Computed values

CdHg3Zn2S6 (P3m1); r2SCAN; lowest optical phonon at the zone centre (negative if imaginary) 17.61 cm⁻¹; mean lattice thermal conductivity at 300 K 1.073 W/(m K); lattice thermal conductivity across the c axis at 300 K 1.319 W/(m K); mean lattice thermal conductivity at 300 K with a single isotope of each element 1.084 W/(m K)
3R-AgInO2, -3% uniaxial strain parallel to [11-20]; DSH; theoretical smallest direct gap 3.245 eV; vs expt.: unstrained AgInO2 (3-layer polytype, R-3m): smallest direct gap 3.0 eV (powder, diffuse reflectance)
antifluorite Li2O, (110) biaxial strain, ε_∥ = +2.4%, ε_⊥ = 0; AM05; lowest optical phonon at the zone centre (negative if imaginary) 371.9 cm⁻¹; mean electronic relative permittivity 2.897; long-wavelength refractive index (mean over directions) 1.702; vs expt.: unstrained Li2O (Fm-3m): electronic permittivity 2.68 (infrared reflectivity), refractive index 1.644 (at 589.3 nm, 293 K)
TiTaMoRu3 (P3m1); PBEsol; density of states within about 0.2 eV of the Fermi level 1.219 states/eV per atom; Drude plasma energy (mean over directions) 3.791 eV; Drude plasma energy (in the basal plane) 3.598 eV; Drude plasma energy (along c) 4.150 eV; resistivity times mean free path, ρλ (mean over directions) 9.607 10⁻¹⁶ Ω m²; resistivity times mean free path, ρλ (in the basal plane) 10.19 10⁻¹⁶ Ω m²
CuNO3 (R-3c); r2SCAN (remark: without LO-TO splitting); top optical phonon 1276 cm-1
ordered GaTe0.5S0.5 (P6_3mc), (0001) plane strained biaxially by +1.6%; r²SCAN+D3(BJ); volume 26.5 Å³/atom
Ta3Mo5 (Im-3m); PET-OMAD-S (machine-learned potential) (remark: without LO-TO splitting); top optical phonon 247 cm-1
Ge2BiSbSe5 (R3m); rVV10; lattice constant a 4.079 Å; lattice constant c 51.67 Å; density 5.827 g/cm³; mean distance to the nearest neighbour 2.803 Å
CaCu2SiS4 (I-42m), -0.8% uniaxial strain along [100]; HSE06 (remark: without LO-TO splitting); top optical phonon 523 cm-1
BeZnSi2Sb4 (I-4); AK13; hole mass (harmonic mean over directions) 0.179 m_e
In2AlGa3N6 (P1); PBEsol (remark: doubtful: two programs disagree under PBEsol); energy of formation -0.50 eV/atom
BaMgB2O5 (C2); AK13 (remark: doubtful); hole mass (harmonic mean over directions) 3.453 m_e
L10 AuCu (P4/mmm), -1.6% uniaxial strain along [001]; N12 (remark: without LO-TO splitting); top optical phonon 200 cm-1
rocksalt ZnSe, (001) plane strained biaxially by +1%; WC; density of states within about 0.2 eV of the Fermi level 0.369 states/eV per atom; mean Fermi velocity 4.728 10⁵ m/s
Mg2Zn3SSe4 (R3m); LDA+U; volume 22.1 Å³/atom
ordered Cs0.75K0.25H (Pm-3m); rev-vdW-DF2; volume 29.7 Å³/atom
ScCuRhSi2 (I-4m2); r2SCAN; density of states within about 0.2 eV of the Fermi level 0.595 states/eV per atom
WTiSi2C4 (P3m1); HSE06; volume 11.6 Å³/atom
CdHgSb4S8 (C2/m); rVV10; mean electron mass 0.26 m_e
Zr2Sn2PtS10 (P-3m1), under an applied pressure of 1.5 GPa; HSE06+D3(BJ); theoretical band gap 0.87 eV
Al3BP3As (Pmm2); PBEsol; transverse speed of sound in a polycrystal 4.291 km/s; elastic Debye temperature 536.9 K
chalcopyrite In0.5Ga0.5P; r2SCAN; density 4.488 g/cm³; mean distance to the nearest neighbour 2.415 Å; lattice constant a 5.688 Å; lattice constant c 11.28 Å; shortest distance from Ga to another atom 2.370 Å
NiCuAl2 (Cm); vdW-DF3-opt2; density of states within about 0.2 eV of the Fermi level 0.231 states/eV per atom; mean Fermi velocity 8.409 10⁵ m/s
LaNiSn (P4/nmm); HISS; theoretical band gap 0.00 eV; vs expt.: LaNiSn (Pnma): band gap 0 eV (a metal, no gap)